Calculated properties

We ran r²SCAN+rVV10 on Pt<sub>5</sub>Y<sub>2</sub>P<sub>2</sub> (space group P4/mmm) and found that its calculated band gap is 0.00 eV. When PbMgSSe (space group R3m) is calculated with DFT (LDA), the calculated band gap is 0.55 eV. When Ga<sub>2</sub>InTeSe<sub>2</sub> (space group P3m1) is calculated with r²SCAN+D3(BJ), the calculated band gap is 0.54 eV. When Li<sub>4</sub>NCl (space group R-3m) is calculated with PBE0@PBE, the calculated band gap is 3.54 eV. When Ag<sub>3</sub>CdTi<sub>4</sub>Zr<sub>4</sub> (space group I4mm) (keeping the Zr<sub>4</sub>Ti<sub>4</sub>CuAg<sub>3</sub> lattice) is calculated with DFT-PBEsol, the calculated band gap is 0.00 eV. When CaIrO3-type Ga2O3 (space group Cmcm) is calculated with TPSS, the calculated band gap is 1.64 eV. Measurements on Ga2O3 (β, C2/m) find a band gap of 4.85 eV. We ran hybrid DFT (HSE06) on Cd<sub>3</sub>Ag<sub>2</sub>Au<sub>4</sub> (space group C2/m) and found that its calculated band gap is 0.00 eV. When Zr3AlN (space group Cmcm) (+0.8% biaxial strain in the (010) plane) is calculated with hybrid DFT (HSE06), the calculated band gap is 0.00 eV. When Sr6In2O (space group Fm-3m) (+1% uniaxial strain along [111], other dimensions held) is calculated with DFT (r2SCAN), the calculated band gap is 0.00 eV. We ran hybrid DFT (HSE06) on half-Heusler NiYSb (ε<sub>biax</sub> = -0.8% in the (001) plane) and found that its calculated band gap is 0.45 eV. When Ni<sub>2</sub>La<sub>2</sub>O<sub>7</sub> (space group Fd-3m) is calculated with HISS, the calculated band gap is 1.75 eV. We ran DFT-PBEsol on IrSr<sub>2</sub>O<sub>4</sub> (space group P4/mmm) and found that its calculated band gap is 0.29 eV. In the lab, IrSr2O4 (K2NiF4-type layered perovskite, I41/acd) shows a band gap of 0.41 eV (single crystal, 10 K, reflectance spectroscopy with Kramers-Kronig analysis). When SnAgMn<sub>2</sub>Se<sub>4</sub> (space group I-42m) is calculated with hybrid DFT (HSE06), the calculated band gap is 0.00 eV. When r-BN (space group R3m) (+1.5% [1-100]/[11-20] shear strain) is calculated with DD-RSH-CAM, the calculated band gap is 6.60 eV. Experiment gives unstrained BN (3-layer polytype, R3m) an optical gap of 5.95 eV (8 K, micro-photoluminescence). We ran optB88-vdW on Cd<sub>5</sub>MgS<sub>3</sub>Te<sub>3</sub> (space group P3m1) (remark: doubtful: the gap is so narrow that the bands may be crossed or inverted) and found that its calculated band gap is 0.14 eV. We ran DD-r²SCANH on montroydite (HgO) and found that its calculated band gap is 2.45 eV. Measurements on it find a band gap of 2.2 eV. When ordered HgSe<sub>0.8</sub>Te<sub>0.2</sub> (space group R3m) (ε<sub>biax</sub> = +3% in the (0001) plane) is calculated with DFT (r2SCAN), the calculated band gap is 0.00 eV. We ran hybrid DFT (HSE06) on TlSbSeTe (space group R3m) and found that its calculated band gap is 0.44 eV. We ran hybrid DFT (HSE06) on SnMoTiS<sub>6</sub> (space group R3) and found that its calculated band gap is 0.20 eV. When Mn<sub>2</sub>SbBi (space group R-3m) (keeping the Sc<sub>2</sub>SbBi lattice) is calculated with optB88-vdW, the calculated band gap is 0.00 eV. When RbICl<sub>6</sub> (space group R-3m) is calculated with revM11, the calculated band gap is 6.83 eV. We ran HISS on ordered Ge<sub>6.5</sub>Si<sub>0.5</sub>C (space group Cm) (under uniaxial strain of -3% in the [001] direction) (remark: doubtful: the k-points may have missed a band edge, or a crossing of bands) and found that its calculated band gap is 0.22 eV. When GaMgF<sub>5</sub> (space group P-1) is calculated with r²SCANh, the calculated band gap is 6.36 eV. We ran M08-SO on AuLaCaSSe<sub>2</sub> (space group Cmcm) (pressurized to 2 GPa) and found that its calculated band gap is 4.01 eV.